[HSE06] half-Heusler LiMgSb [F-43m]: computed band gap = 1.68 eV
[DD-r2SCANH with spin-orbit coupling] BaBeSiO4 [Cm, monoclinic]: computed band gap = 8.18 eV
[GW (G0W0@r2SCAN)] Li2SiN2 [I-42d], start: r²SCAN: computed band gap = 6.67 eV
[r²SCAN] MnPdCuIn [F-43m, cubic]: computed band gap = 0.00 eV
[HSE06] BaPtF6 [R-3m, rhombohedral]: computed band gap = 4.92 eV
[HSE06] TlTaO3 [Pm-3m]: computed band gap = 1.47 eV
[HSE06] petedunnite (CaZnSi2O6): computed band gap = 6.18 eV
[r²SCAN] FeNiGa2 [Fm-3m, cubic]: computed band gap = 0.00 eV
[GW (G0W0@r2SCAN)] α-RuP4 [P2_1/c, monoclinic], start: r²SCAN: computed band gap = 1.28 eV; vs experimental value: band gap 0.38 eV (r, CdP4 type, powder, 300 to 500 K, thermal gap, twice the resistivity activation energy, resistivity vs temperature)
[r2SCAN+rVV10] Tl2In4O7 [P-3, trigonal]: computed band gap = 2.18 eV
[r2SCAN+rVV10] Al2TeSe2 [I4_1md, tetragonal]: computed band gap = 2.89 eV
[HSE06] MgAl3SiAs5 [C222_1, orthorhombic]: computed band gap = 2.00 eV
[HSEsol] AgBr2 [C2/m, monoclinic]: computed band gap = 2.02 eV
[r²SCAN] NaLiMgSi [F-43m, cubic]: computed band gap = 0.35 eV
[HSE06] PoTe [P3_221, trigonal]: computed band gap = 0.39 eV
[HSEsol] Na4TiSe4 [P-42_1c, tetragonal]: computed band gap = 2.81 eV
[r2SCAN+U+rVV10] CrV2I6 [C2/m, monoclinic]: computed band gap = 0.50 eV
[PBE] MoFeP [P-62m, hexagonal]: computed band gap = 0.00 eV
[HSE06] cubic perovskite RbTaO3: computed band gap = 3.46 eV
[HSEsol] Li2AuAs [Cmcm, orthorhombic]: computed band gap = 0.00 eV
[HSE06] Ca2TeCl2 [R-3m]: computed band gap = 3.34 eV
[GW (G0W0@r2SCAN)] Li3VO4 [P6_3mc, hexagonal], start: r²SCAN: computed band gap = 7.03 eV; vs experimental value: Li3VO4 (Pmn21): optical gap 3.87 eV (single crystal, UV-visible transmission edge)
[GW (G0W0@r2SCAN)] SiO2 [I4_1/amd, tetragonal], start: r²SCAN: computed band gap = 9.94 eV; vs experimental value: SiO2 (amorphous, fused silica): band gap 9.0 eV (298 K)
[r2SCAN+rVV10] MgMn4Te5 [Cmcm, orthorhombic]: computed band gap = 0.89 eV